First-principles data

| Formula | Space group | Case | experimental value | Functional | Remark | Result |
|---|---|---|---|---|---|---|
| Zr3Si3N8 | R3, no. 146 | - | - | SevenNet-l3i5 (machine-learned potential) | - | elastic constant C44 62.17 GPa; ν_VRH 0.298; polycrystalline longitudinal elastic wave velocity v_l 7.303 km/s; aggregate shear-wave velocity V_S 3.914 km/s; Debye temperature derived from elastic moduli 569.8 K |
| ZnCdSi2O6 | R3, no. 146 | ε_biax = +1.5% in the (0001) plane | - | PET-OMat-S (machine-learned potential) | - | E_strain 6.608 meV/atom; average in-plane stress (tensile positive) 6.420 GPa |
| Nb3AlC2 | P63/mmc | -1% uniaxial strain along [0001] | - | GGA-PBEsol | - | density of electronic states g(E) within roughly 0.4 eV on either side of the Fermi level 0.299 states/eV per atom; E_strain 1.105 meV/atom; uniaxial tensile stress (negative in compression) -2.857 GPa |
| WNbSe2Te2 | P-6m2, no. 187 | - | - | LDA | - | V/N 22.1 Å3/atom |
| CuPt-ordered InAs0.5Sb0.5 | - | - | - | revTPSS | doubtful | density of electronic states g(E) within roughly 0.2 eV on either side of the Fermi level 0.019 states/eV per atom |
| Zn5MgO6 | Cm, no. 8 | - | - | MACE-MPA-0 (machine-learned potential) | - | G_Hill 40.92 GPa; polycrystalline Young's modulus (Hill) 111.0 GPa; ν_VRH 0.357; polycrystalline longitudinal elastic wave velocity v_l 6.061 km/s; aggregate shear-wave velocity V_S 2.860 km/s; Debye temperature derived from elastic moduli 414.3 K |
| Ni2Al3Ge | Fd-3m | - | - | GGA-PBE | - | E_form -0.30 eV per atom |
| In2GaAlO6 | P-6m2 | - | - | GGA-PBEsol | without LO-TO splitting | highest optical phonon frequency at Γ 718 1/cm |
| Ga3PAs2 | Cc, no. 9 | - | - | GFN1-xTB (tight binding) | - | V/N 23.5 Å3/atom |
| cubic BiLi3 | - | - | - | GGA-PBE | - | ν_VRH 0.200 |
| MoMn5Ir2 | Amm2 | +0.8% biaxial strain in the (010) plane | - | BLYP | - | density of electronic states g(E) within roughly 0.2 eV on either side of the Fermi level 1.151 states/eV per atom |
| SrB6 | Pm-3m | on the lattice of LaB6 | - | r²SCAN | - | incompressibility 169 GPa |
| Sn2Cu3Ag3 | Pm, no. 6 | ε_biax = +0.75% in the (001) plane | - | GGA-PBEsol | - | V/N 16.1 Å3/atom |
| NiBr2 | - | 2D sheet, using the NiCl2 cell parameters | - | HSE | - | electron affinity (EA) 3.82 eV |
| Hg5LiO3F5 | R3m, no. 160 | - | - | GGA-PBEsol | - | V/N 15.9 Å3/atom |
| BaCuNiAs2 | I-4m2 | - | - | GGA-PBE | - | V/N 20.8 Å3/atom |
| HfCa4N4 | P-1, no. 2 | ε_biax = -2% in the (100) plane | - | PBE0@PBE | - | theoretical VBM–CBM gap 2.99 eV |
| zinc blende ZnS | F-43m, no. 216 | uniaxial strain ∥ [111]: -1% | unstrained ZnS (sphalerite, F-43m): a = 5.406 Å (synthetic), density = 4.088 g/cm³ (at STP) | GGA-PBEsol | - | length of lattice vector a 5.350 angstrom; theoretical density 4.227 g/cm^3; mean NN distance 2.312 angstrom; shortest center-to-vertex distance in the Zn coordination polyhedron 2.312 angstrom; maximum first-shell Zn–neighbour separation r_max 2.318 angstrom; average strain perpendicular to the loading direction 0.248 % |
| SnVSe4 | P-3m1, no. 164 | ε_biax = -3.6% in the (0001) plane | - | r²SCAN+rVV10 | - | net magnetization 0.18 μB/atom |
| MoNbSe2Te2 | P-6m2, no. 187 | ε_biax = +2% in the (0001) plane | - | rev-vdW-DF2 | - | length of lattice vector a 3.564 angstrom; lattice parameter c 13.12 angstrom; theoretical density 6.924 g/cm^3; mean NN distance 2.683 angstrom; shortest center-to-vertex distance in the Mo coordination polyhedron 2.735 angstrom; maximum first-shell Mo–neighbour separation r_max 2.735 angstrom |
| Ge2Si | P3m1, no. 156 | +2% uniaxial deformation along [11-20], cell otherwise fixed | - | GFN1-xTB (tight binding) | - | E_strain 3.524 meV/atom; uniaxial tensile stress (negative in compression) 2.368 GPa |
| ordered In0.5Ga0.5S | P63mc, no. 186 | - | - | r²SCAN+rVV10 | - | V/N 23.8 Å3/atom |
| Ge3Hf3N8 | P-6 | - | - | GGA-PBE | - | effective mass of electrons 0.33 mₑ |
| ordered PbS0.25Se0.75 | Pmm2, no. 25 | - | - | rev-vdW-DF2 | - | theoretical density 8.027 g/cm^3; mean NN distance 3.020 angstrom; b 12.23 angstrom; lattice parameter c 4.311 angstrom; average nearest-neighbor distance at the 3-coordinate Pb site 3.029 angstrom |
| w-BN | - | pressurized to 2 GPa | BN (hexagonal, P63/mmc) at ambient pressure: band gap = 6.4 eV (approximate) | B3LYP | - | theoretical VBM–CBM gap 7.29 eV |
| InBiPI | - | sheet | - | r²SCAN | - | in-plane ⟨Y_2D⟩ 48.38 N/m |
| α-quartz GeO2 | - | ε_biax = +2.4% in the (0001) plane | - | PET-MAD-S 1.6+D3(BJ) (machine-learned potential) | - | E_strain 3.347 meV/atom; average in-plane stress (tensile positive) 1.617 GPa |
| Ga2Al2SbAs3 | Cm | +0.75% biaxial strain in the (010) plane | - | MACE-MPA-0 (machine-learned potential) | - | V/N 25.1 Å3/atom |
| Zn3HgSTe3 | Pmm2 | - | - | Stillinger-Weber (force field) | - | incompressibility 58 GPa |
| Bi2O2Se | I4/mmm | +1.5% uniaxial strain along [001] | - | GGA-PBEsol | - | average strain perpendicular to the loading direction -0.283 % |
| wurtzite ZnO | - | - | highest zone-centre phonon = 552 cm⁻¹ (the silent B1 mode, at 10 K, by inelastic neutron scattering, on a single crystal) | GGA-PBEsol | without LO-TO splitting | highest optical phonon frequency at Γ 532 1/cm |
| ordered CdS0.5Se0.5 | P3m1, no. 156 | uniaxial strain ∥ [0001]: -1.5% | - | GGA-PBE | - | lowest zone-center optical phonon frequency (negative if imaginary) 34.63 1/cm |